Simulation summary

When FeNi2 (I4/mmm) (+2.4% biaxial strain in the (001) plane) is calculated with DFT (PBEsol), the net moment is 1.27 μB per atom. Experiment gives unstrained FeNi2 (alloy, Fm-3m) a saturation moment per atom of 1.444 μB (2 K, SQUID).